Li2C6H4O8S2·4H2O (P-1): calculated and measured properties

Volume. Calculations give 8.82 Å³/atom with r²SCAN+rVV10. Measurements give 9.38 Å³/atom (295 K, diffraction).